{"compound": "Be2ZnCdO4", "space_group": "Pm", "system": "-1.5% uniaxial strain along [100], other dimensions held", "method": "DFT (PBE)", "electron band mass [m0]": 0.32}
{"compound": "Zn5S4Se", "space_group": "R3m, no. 160", "system": "uniaxial strain ∥ [11-20]: -2.25%", "method": "PBE+D3(BJ)", "electron band mass [m0]": 0.16}
{"compound": "GaInP2", "space_group": "R3m, no. 160", "system": "+2% (0001) biaxial strain", "method": "DFT (PBE)", "electron band mass [m0]": 0.05, "experiment": "GaInP2 (alloy, F-43m): electron mass = 0.092 m_e (film, optically detected cyclotron resonance)"}
{"compound": "Sr3Ti2SnO9", "space_group": "P4/mmm", "system": "+2.4% uniaxial strain along [100]", "method": "DFT (PBEsol)", "electron band mass [m0]": 0.63}
{"compound": "Ga2SeS", "space_group": "R3m, no. 160", "method": "LDA (VWN)", "electron band mass [m0]": 0.13}
{"compound": "LiSbO3", "space_group": "R-3, no. 148", "method": "optB86b-vdW", "electron band mass [m0]": 0.44}
{"compound": "BiSbSeTe2", "system": "sheet, both in-plane lattice constants changed by +3%", "method": "r2SCAN+D3(BJ)", "electron band mass [m0]": 0.10}
{"compound": "H12CuGeN2O6", "space_group": "P-1", "method": "rev-vdW-DF2", "electron band mass [m0]": 2.92}